Simulation summary

Calculations on Cd3B2Sn3C2 [P-6m2] (biaxially strained by -0.8% in the (0001) plane) with DFT (PBE) yield a relative change in the (0001) interplanar spacing of 0.769 %.
Calculations on B2 IrAl [Pm-3m] (at 8 GPa) with r2SCAN meta-GGA yield a V/N of 13.0 A^3/atom.
Calculations on ordered Sn0.5Ge0.5O2 [P21/c] (biaxially strained by +0.8% in the (001) plane) with DFT (PBEsol) yield a computed direct band gap of 0.847 eV.
With DFT (PBEsol), we obtain for TiTaS4 [Cmmm] a V/N of 19.4 A^3/atom.
Calculations on PdNi intermetallic [Pmmn] (magnetic moments reversed on every other (110) plane) with revPBE yield a net magnetic moment μ of 0.00 Bohr magnetons per atom.
Calculations on ordered Ta0.5Nb0.5Co3 [P4/mmm] (+4.5% strain along the [001] axis, no transverse cell relaxation) with DFT (PBE) yield a near-Fermi-level density of states (DOS, window half-width ≈ 0.2 eV) of 1.050 states/eV per atom.
With DFT-LDA, we obtain for a sheet of WReS4 (-1% uniaxial strain along a shortest lattice vector) a computed energy gap of 0.00 eV.
With EAM (force field), we obtain for Fe3Pt3PdNi5 intermetallic [Pm] (remark: without LO-TO splitting) a highest optical phonon frequency at Γ of 269 cm-1.
Calculations on RuNi3Ge2Si2 [Pm] with DFT (PBEsol) yield an E_f of -0.48 eV per atom.
Calculations on SrScIr4 intermetallic [F-43m] (biaxially strained by +1.5% in the (001) plane) with SevenNet-l3i5 (machine-learned potential) yield a V/N of 18.3 A^3/atom.
Calculations on Mg3Cd4HgSe8 (magnesium cadmium mercury selenide) [Pm] (biaxially strained by +1% in the (010) plane) with DFT-LDA yield a longest Se–neighbour distance in the first coordination sphere of 2.630 Å and a relative change in the (010) interplanar spacing of -1.099 %.
With DFT (PBE), we obtain for ordered InP0.5As0.5 [P-4m2] (under an applied pressure of 2 GPa) a min. optical phonon freq. at Γ (imag. as negative) of 56.67 cm-1.
Calculations on cubic AlLaO3 with DFT (PBEsol) yield an electron effective mass of 0.52 mₑ.
With r2SCAN+D3(BJ), we obtain for germanium nitride [I-43d] a ⟨ε_∞⟩ of 5.346.
Calculations on Cu3Au-type MnNi3 with DFT (PBE) yield a V/N of 11.3 A^3/atom. Experiment gives it a volume of 11.60 Å³/atom (diffraction).
With PBE+D3(BJ), we obtain for W3VS7Se [P3m1] (+2.4% biaxial strain parallel to (0001), zero out-of-plane strain) a nearest-neighbor distance averaged over all atoms of 2.420 Å, a distance from sulfur to the closest atom in its first coordination shell of 2.371 Å and a longest S–neighbour distance in the first coordination sphere of 2.427 Å.
With DFT (PBEsol), we obtain for NaSbHf2O6 [I-42m] an E_f of -2.68 eV per atom.
With AM05, we obtain for wurtzite AlAs [P63mc] (remark: without LO-TO splitting) a highest optical phonon frequency at Γ of 357 cm-1. When AlAs (zinc blende, F-43m) is measured, the highest zone-centre phonon is 363 cm⁻¹ (Raman).
Calculations on ZrTa3Nb4N8 (zirconium tantalum niobium nitride) [P3m1] (biaxially strained by +0.5% in the (0001) plane) with PET-MAD-S 1.6 (machine-learned potential) yield an energy relative to the unstrained structure of 1.024 meV/atom and an average in-plane normal stress (+ tensile, − compressive) of 2.997 GPa.
Calculations on a two-dimensional (2D) nanosheet of hafnium disulfide (uniaxial strain of +4% parallel to the shortest primitive vector) with PET-MAD-S 1.6 (machine-learned potential) yield an energy relative to the unstrained structure of 13.22 meV/atom and a σ_2D (uniaxial, tensile positive) of 2.728 N/m.
With PBE0@PBE, we obtain for Cs2PbGeO4 [C2] a computed direct band gap of 4.511 eV.
Calculations on ordered GaP0.5Sb0.5 [R3m] with SevenNet-0 (machine-learned potential) yield a V/N of 24.9 A^3/atom.
With PBE+D3(BJ), we obtain for ordered MoS1.5Te0.5 [P-6m2] (biaxially strained by -1% in the (0001) plane) a V/N of 18.5 A^3/atom.
With rev-vdW-DF2, we obtain for hexagonal Ge2Bi2Te5 [P-3m1] a computed energy gap of 0.54 eV.